First-principles data

HSE06 hybrid DFT gives tetragonal InSn [P4/mmm, #123] (+2% uniaxial deformation along [100], cell otherwise fixed) (remark: without LO-TO splitting) a maximum zone-center phonon frequency (no LO-TO splitting) of 75 cm^-1. r2SCAN meta-GGA predicts that Li2ThSnSe4 [P2/m] (-3% biaxial strain in the (001) plane, other dimensions held) (remark: without LO-TO splitting) has a maximum zone-center phonon frequency (no LO-TO splitting) of 260 cm^-1. DFT (PBEsol) predicts that monoclinic PbZn2HgSe2Te2 [Cm, #8] (remark: without LO-TO splitting) has a maximum zone-center phonon frequency (no LO-TO splitting) of 210 cm^-1. r2SCAN meta-GGA predicts that tetragonal TiAgCu [I4mm, #107] (remark: without LO-TO splitting) has a maximum zone-center phonon frequency (no LO-TO splitting) of 250 cm^-1. DFT (PBEsol) predicts that orthorhombic CuPS [Pnma, #62] (remark: without LO-TO splitting) has a maximum zone-center phonon frequency (no LO-TO splitting) of 471 cm^-1. HSE06 hybrid DFT predicts that SrAl2HfO6 [R3] (remark: without LO-TO splitting) has a maximum zone-center phonon frequency (no LO-TO splitting) of 753 cm^-1. PET-OMat-S (machine-learned potential) predicts that tetragonal In2Ga2AlAs5 [I-4m2, #119] (+0.8% equibiaxial strain in (001)) (remark: without LO-TO splitting) has a maximum zone-center phonon frequency (no LO-TO splitting) of 342 cm^-1. HSE06 hybrid DFT gives cubic Co7In [Fm-3m, #225] (constrained to the Rh7In lattice) (remark: without LO-TO splitting) a maximum zone-center phonon frequency (no LO-TO splitting) of 262 cm^-1. r2SCAN meta-GGA gives hexagonal MoN2 [P6_3/mmc, #194] ([11-20] axis strained uniaxially by +1.2%) (remark: without LO-TO splitting) a maximum zone-center phonon frequency (no LO-TO splitting) of 1124 cm^-1. EAM (force field) predicts that tetragonal TaAg2Cu3 [P4mm, #99] (under an applied pressure of 16 GPa) (remark: doubtful: it relaxed to a cell whose proportions differ from the given one's by over 8%; without LO-TO splitting) has a maximum zone-center phonon frequency (no LO-TO splitting) of 273 cm^-1. r2SCAN meta-GGA predicts that rhombohedral Nb2AgC [R-3m, #166] (remark: without LO-TO splitting) has a maximum zone-center phonon frequency (no LO-TO splitting) of 642 cm^-1. DFT (PBEsol) predicts that Ti4MoAl [P4/mmm] (remark: without LO-TO splitting) has a maximum zone-center phonon frequency (no LO-TO splitting) of 311 cm^-1. HSE06+D3(BJ) gives trigonal InSbSSe2 [P3m1, #156] (remark: without LO-TO splitting) a maximum zone-center phonon frequency (no LO-TO splitting) of 245 cm^-1. DFT (PBEsol) predicts that orthorhombic Ru2CuNi [Pmm2, #25] (remark: without LO-TO splitting) has a maximum zone-center phonon frequency (no LO-TO splitting) of 274 cm^-1. PET-OMat-S (machine-learned potential) predicts that trigonal InGa5Sb6 [P3m1, #156] (-3% equibiaxial strain in (10-10), other strain components zero) (remark: without LO-TO splitting) has a maximum zone-center phonon frequency (no LO-TO splitting) of 223 cm^-1. HSE06 hybrid DFT gives orthorhombic HfGa2 [Cmcm, #63] (remark: without LO-TO splitting) a maximum zone-center phonon frequency (no LO-TO splitting) of 229 cm^-1. rVV10 gives rhombohedral C5As4 [R3c, #161] (remark: without LO-TO splitting) a maximum zone-center phonon frequency (no LO-TO splitting) of 1322 cm^-1. PET-OMAD-S (machine-learned potential) gives trigonal VWC [P31m, #157] (remark: without LO-TO splitting) a maximum zone-center phonon frequency (no LO-TO splitting) of 720 cm^-1. r2SCAN meta-GGA predicts that orthorhombic Co2Sn3Pb [Fmm2, #42] (under an applied pressure of 2 GPa) (remark: without LO-TO splitting) has a maximum zone-center phonon frequency (no LO-TO splitting) of 216 cm^-1. PET-OMat-S (machine-learned potential) predicts that tetragonal Pd2AuCu3 [P4/mmm, #123] (remark: without LO-TO splitting) has a maximum zone-center phonon frequency (no LO-TO splitting) of 205 cm^-1. r2SCAN meta-GGA gives orthorhombic K2VBr3F [Immm, #71] (remark: not the ground state; without LO-TO splitting) a maximum zone-center phonon frequency (no LO-TO splitting) of 399 cm^-1. HSE06 hybrid DFT predicts that hexagonal HfNiP [P-6m2, #187] (remark: without LO-TO splitting) has a maximum zone-center phonon frequency (no LO-TO splitting) of 439 cm^-1. r²SCAN+D3(BJ) predicts that rhombohedral AsAt3 [R-3, #148] (under an applied pressure of 6 GPa) (remark: without LO-TO splitting) has a maximum zone-center phonon frequency (no LO-TO splitting) of 197 cm^-1. r2SCAN meta-GGA predicts that rhombohedral MgSc2HfO6 [R3, #146] (remark: without LO-TO splitting) has a maximum zone-center phonon frequency (no LO-TO splitting) of 676 cm^-1. DFT (PBEsol) predicts that tetragonal HfPd [P4/nmm, #129] (remark: without LO-TO splitting) has a maximum zone-center phonon frequency (no LO-TO splitting) of 159 cm^-1. DFT (PBEsol) predicts that rhombohedral In3Al2P3Sb2 [R3m, #160] (remark: without LO-TO splitting) has a maximum zone-center phonon frequency (no LO-TO splitting) of 420 cm^-1. PET-OMAD-S (machine-learned potential) gives monoclinic MgCdZnSe3 [Cm, #8] (remark: without LO-TO splitting) a maximum zone-center phonon frequency (no LO-TO splitting) of 282 cm^-1. PET-OMAD-S+D3(BJ) (machine-learned potential) gives CO2 [C2/c] (remark: without LO-TO splitting) a maximum zone-center phonon frequency (no LO-TO splitting) of 2381 cm^-1. As measured, CO2 (alpha-CO2 (cubic), Pa-3) has a highest zone-centre phonon of 2344 cm⁻¹ (film, 65 K, infrared transmission spectroscopy). PET-MAD-S 1.6 (machine-learned potential) predicts that orthorhombic WRu3 [Cmmm, #65] (constrained to the WMo3 lattice) (remark: without LO-TO splitting) has a maximum zone-center phonon frequency (no LO-TO splitting) of 150 cm^-1. DFT (PBEsol) predicts that CaAg2Se2 [P-3m1] (remark: without LO-TO splitting) has a maximum zone-center phonon frequency (no LO-TO splitting) of 190 cm^-1. r²SCAN+D3(BJ) gives orthorhombic Li2H4O2BrI [Pmm2, #25] (+1% uniaxial deformation along [001], cell otherwise fixed) (remark: without LO-TO splitting) a maximum zone-center phonon frequency (no LO-TO splitting) of 3594 cm^-1. r²SCAN+rVV10 gives triclinic W2SSe3 [P-1, #2] (remark: without LO-TO splitting) a maximum zone-center phonon frequency (no LO-TO splitting) of 419 cm^-1.